Compound  Space group  System  Theory  Remark  Result  experiment
Sn5SSe2Te2  I4mm  -  HSE06 hybrid DFT  -  calculated smallest direct gap 0.402 eV  -
Ga₂SeI₄  I4/mmm  -  DFT-LDA  -  formation energy -0.41 eV per atom  -
In₃Lu₆PN₂  C2/m  -  r2SCAN meta-GGA  -  mean distance from the Lu site to its 3 nearest neighbours 2.456 Å  -
ordered SnS₁.₅Te₀.₅  C2/m  -  r²SCAN+D3(BJ)  -  volume 26.5 Å³ per atom  -
ordered Ta₀.₅Nb₀.₅W  Pm  -  r2SCAN meta-GGA  -  electron-phonon coupling constant λ 0.423; electrons' mean free path at 300 K 10.04 nm  -
ordered Hg₀.₂₅Zn₀.₇₅S  Cm  at 1 GPa  MVS  -  calculated band gap 2.39 eV  -
trigonal Ge₂Bi₂Te₅  -  -  evGW0@PBEsol  -  calculated band gap 0.91 eV  -
HgPtS₂  P3m1  -  DFT (PBEsol)  -  volume 22.6 Å³ per atom  -
BaRuRhP2  I-4m2  -  DFT (PBEsol)  without LO-TO splitting  highest zone-center phonon frequency 401 cm⁻¹  -
Mo₃ZrCN₃  P3m1  -  SevenNet-l3i5 (machine-learned potential)  without LO-TO splitting  highest zone-center phonon frequency 603 cm⁻¹  -
Ca₄Cd₂SbAsBi₂  Cm  on the lattice of Ca4Zn2SbAsBi2  HSE06 hybrid DFT  -  calculated band gap 0.75 eV  -
Rh₄Zr₄Zn₃Mg  I4mm  -2.4% uniaxial strain along [001]  DFT (PBEsol)  -  density of states within about 0.4 eV of the Fermi level 0.604 states/eV per atom; energy relative to the unstrained cell 4.297 meV/atom; uniaxial stress, positive in tension -3.551 GPa  -
ordered Ba₀.₅Sr₀.₅  P6₃/mmc  -  r2SCAN meta-GGA  -  lattice constant a 4.401 Å; lattice constant c 14.53 Å; density 3.065 g/cm³; mean distance to the nearest neighbour 4.401 Å  -
Al₃GaAs₂PSb  Pm  -1% biaxial strain in the (001) plane  optB86b-vdW  -  calculated band gap 0.17 eV  -
HgCdSeTe  Pm  +1.6% uniaxial strain along [001], other dimensions held  HSE06 hybrid DFT  -  calculated smallest direct gap 0.448 eV; energy relative to the unstrained cell 1.815 meV/atom; uniaxial stress, positive in tension 1.136 GPa  -
Cd₂PbBeS₄  I-42m  -  PET-OMat-S (machine-learned potential)  -  highest zone-centre vibration of the computed cell 468.1 cm⁻¹  -
BiInY₆O₂  Fm-3m  +0.5% uniaxial strain along [110]  r2SCAN meta-GGA  -  density of states within about 0.2 eV of the Fermi level 0.891 states/eV per atom; energy relative to the unstrained cell 0.135 meV/atom; uniaxial stress, positive in tension 0.370 GPa  -
PbMgCs₂S₄  I-42m  -  r²SCAN+rVV10  doubtful  mean electron effective mass 0.61 electron masses  -
Zn₄HgSeTe₄  R3m  -  r2SCAN meta-GGA  -  calculated band gap 0.39 eV  -
CaSnO3  R-3  -1% uniaxial strain along [11-20]  HSE06 hybrid DFT  without LO-TO splitting  highest zone-center phonon frequency 636 cm⁻¹  -
HfNb2V3N6  P312  -  r2SCAN meta-GGA  doubtful  net magnetic moment 0.08 μB per atom  -
Al3GaGeAs2Se  Cm  -  DFT (PBEsol)  -  shear modulus (Hill average) 35.34 GPa; Young's modulus (Hill average) 89.70 GPa; highest zone-centre vibration of the computed cell 374.9 cm⁻¹; energy of mixing from Ga4GeAs2Se and Al4GeAs2Se in the I-42m structure 0.900 meV/atom; Poisson's ratio (Hill average) 0.269; longitudinal speed of sound in a polycrystal 5.261 km/s  -
CoAgB  P4/nmm  on the lattice of MgCoB  AM05  -  density of states within about 0.2 eV of the Fermi level 0.450 states/eV per atom  -
TaLaO₄  Cmc2₁  -3.6% biaxial strain in the (010) plane, other dimensions held  DFT (PBEsol)  -  lowest optical phonon at the zone centre (negative if imaginary) 77.91 cm⁻¹; mean electronic relative permittivity 5.221; long-wavelength refractive index (mean over directions) 2.285  unstrained TaLaO4 (monoclinic P21/c): electronic permittivity = 4.63 (ceramic, 300 K, infrared reflectivity fit)